compound, symmetry, system, theory, atomic volume [Å^3/atom], experimental value
Ga2Al3P2As3, Cm, +3.6% biaxial strain in the (001) plane, PET-OMat-S (machine-learned potential), 23.4, -
MgZn5O6, P3m1, -, PBE, 12.4, -
Mo4SeTe7, P3m1, -, LDA, 23.9, -
B1 YAs, -, -2.25% uniaxial strain along [001], rSCAN, 24.2, unstrained YAs (Fm-3m): volume 24.21 Å³/atom (diffraction)
tetragonal WO3, "P4/ncc, #130", -, vdW-DF-C09, 13.3, volume 13.74 Å³/atom (diffraction)
MoNbN2, "P-6m2, #187", -, PBE, 10.5, -
TiS2, "P6_3/mmc, #194", -0.5% uniaxial strain along [0001], rVV10, 19.6, unstrained TiS2 (C2/m): volume 39.12 Å³/atom (diffraction)
Ti3VO8, P-4m2, -, PET-OMat-S (machine-learned potential), 11.7, -